Computed values

1. bismuth telluride iodide (P3m1, No. 156), ultrathin sheet, 2 layers: revPBE+D3(BJ) (remark: doubtful) valence band maximum below the vacuum level 4.91 eV
2. ordered GeS0.5Se0.5 (Pmc21, No. 26), ultrathin sheet, 2 layers: PBE0@PBE (remark: doubtful) valence band maximum below the vacuum level 5.37 eV; vs measured: GeS0.5Se0.5 (alloy, Pnma): ionisation energy 5.6 eV (XPS)
3. silicon monoarsenide, ultrathin sheet: LDA valence band maximum below the vacuum level 5.52 eV
4. SnPS3, lead substitutional on tin in a sheet, 1 in 6: PBE valence band maximum below the vacuum level 5.81 eV
5. YOI (P4/nmm), sheet, 2 layers: PBE+D3(BJ) valence band maximum below the vacuum level 6.24 eV
6. PbFCl-type zirconium oxide sulfide, (100) face, 9.0 Å film: r²SCAN valence band maximum below the vacuum level 6.18 eV
7. Pb3S2Se (Immm), (001) surface, 19.0 Å film: r²SCAN valence band maximum below the vacuum level 4.31 eV
8. monoclinic indium(II) selenide, ultrathin sheet, 3 layers: rev-vdW-DF2 valence band maximum below the vacuum level 5.62 eV
9. wurtzite boron nitride, (11-20) face, 5.1 Å film: LDA valence band maximum below the vacuum level 6.80 eV
10. GeAsSe, neutral antisite selenium on the germanium sublattice (site 1 of 2) in a sheet, 24-atom cell: HSE06@PBE (remark: doubtful) valence band maximum below the vacuum level 5.45 eV
11. SrPbF4 (R-3m), (11-20) surface, 8.4 Å film: HSE06@PBE valence band maximum below the vacuum level 7.48 eV
12. ordered Mg0.5Zn0.5O (P3m1, No. 156), (11-20) face, 8.2 Å film: PBEsol valence band maximum below the vacuum level 5.76 eV
13. Cd2SSe (P3m1), (11-20) surface, 8.4 Å film: PBE+D3(BJ) valence band maximum below the vacuum level 5.94 eV
14. CsSbF6 (R-3), (11-20) surface, 11.3 Å film: LDA valence band maximum below the vacuum level 9.85 eV
15. HfBaN2 (R3m, No. 160), (11-20) face, 5.5 Å film: PBE valence band maximum below the vacuum level 2.73 eV
16. diamond cubic Si (Fd-3m), (111) surface, 15.7 Å film, hydrogen-capped: r²SCAN valence band maximum below the vacuum level 4.86 eV
17. ordered In0.25Ga0.25Al0.5P (P3m1, No. 156), (11-20) face, 7.8 Å film: PBEsol valence band maximum below the vacuum level 5.64 eV
18. rutile-type rhodium(IV) oxide, (001) face, 6.2 Å film: PBEsol valence band maximum below the vacuum level 5.55 eV
19. In3GaN3As (P3m1), (11-20) surface, 7.1 Å film: revPBE+D3(BJ) valence band maximum below the vacuum level 4.48 eV
20. rutile HfO2 (P42/mnm), (001) surface, 8.0 Å film: LDA valence band maximum below the vacuum level 5.49 eV
21. aluminium nitride, (11-20) face, 6.3 Å film: PBE valence band maximum below the vacuum level 5.83 eV; vs measured: AlN (P63mc): ionisation energy 9.5 eV (air-exposed epitaxial film, unchanged after sputter and anneal, synchrotron ARUPS)
22. MoSeTe, sheet: PBEsol (remark: doubtful) valence band maximum below the vacuum level 5.20 eV
23. Mg3Zn2O5 (Immm), (001) surface, 7.5 Å film: PBE+D3(BJ) valence band maximum below the vacuum level 4.06 eV
24. β-gallium monosulfide (P63/mmc, No. 194), ultrathin sheet, 3 layers: revPBE+D3 valence band maximum below the vacuum level 5.59 eV; vs measured: GaS (P63/mmc): ionisation energy 6.5 eV
25. SnGeO4 (I41md), (110) surface, 9.4 Å film: PBE valence band maximum below the vacuum level 7.99 eV
26. phenacite-type germanium(IV) nitride, (0001) face, 6.2 Å film: HSE06 valence band maximum below the vacuum level 7.01 eV
27. ordered In0.5Ga0.5N (R3m, No. 160), (11-20) face, 6.8 Å film: HSE06@PBE valence band maximum below the vacuum level 6.17 eV
28. InGa3Se4 (Cm), sheet, 1 layer: HSE06@PBE (remark: doubtful) valence band maximum below the vacuum level 6.38 eV
29. antifluorite dilithium selenide (Fm-3m, No. 225), (111) face, 10.3 Å film: PBEsol+D3(BJ) valence band maximum below the vacuum level 4.39 eV
30. CsRbH2 (R-3m), (11-20) surface, 10.7 Å film: HSE06 valence band maximum below the vacuum level 3.56 eV
31. KLaTi2O6 (I-42m), (100) surface, 5.5 Å film: r²SCAN valence band maximum below the vacuum level 5.24 eV
32. In2GaAlAs3P (Cm), (010) surface, 10.3 Å film: PBE valence band maximum below the vacuum level 4.97 eV